Calculated properties

Calculations on ZrWC2 (space group P-6) (on the lattice of WTiC2) with HSE06 yield a theoretical band gap of 0.00 eV. With HISS, we obtain for B-type scandia (+1.5% uniaxial strain along [001]) a theoretical band gap of 6.06 eV. Measurements on unstrained Sc2O3 (Ia-3) find an optical gap of 5.65 eV (polycrystal, Tauc analysis of the UV absorption edge). Calculations on WZr2S2Se4 (space group P3m1) with HSE06 yield a theoretical band gap of 0.00 eV. With HSE06, we obtain for ZnMgO2 (space group R-3m) a theoretical band gap of 4.44 eV. When Mg0.5Zn0.5O (alloy) is measured, the band gap is 4.5 eV (film, metastable solid solution). Calculations on Ni2Si3 (space group P6_3/mmc) with r²SCAN yield a theoretical band gap of 0.00 eV. With HSE06, we obtain for LuC8 (space group P6/mmm) (on the lattice of LaC8) a theoretical band gap of 0.00 eV. Calculations on Ir2Ni (space group P-3m1) with HSE06 yield a theoretical band gap of 0.00 eV. With HSE06, we obtain for WFe (space group Cmmm) a theoretical band gap of 0.00 eV. Calculations on chalcopyrite cadmium silicon phosphide (+1.5% uniaxial strain along [100], other dimensions held) with DD-PBE0 yield a theoretical band gap of 1.90 eV. When unstrained CdSiP2 (chalcopyrite, I-42d) is measured, the band gap is 2.21 eV. With MS-PBEl, we obtain for TlKSeS (space group Ima2) (+2.25% uniaxial strain along [010]) a theoretical band gap of 1.69 eV. Calculations on Al3NPAs (space group P3m1) (+0.5% biaxial strain in the (11-20) plane) with TM yield a theoretical band gap of 0.00 eV. Calculations on MgKSb (space group P4/nmm) with LDA yield a theoretical band gap of 1.27 eV. Calculations on BiSrSe3 (space group C2/m) with HSE06 yield a theoretical band gap of 1.55 eV. With DD-r2SCANH, we obtain for SnHfO4 (space group Cmmm) (-4.5% biaxial strain in the (001) plane) a theoretical band gap of 5.41 eV. Calculations on Ga2CaSi2 (space group P-3m1) with HSE06 yield a theoretical band gap of 0.00 eV. Calculations on AuCu2Zn (space group I-4m2) with r2SCAN+rVV10 yield a theoretical band gap of 0.00 eV.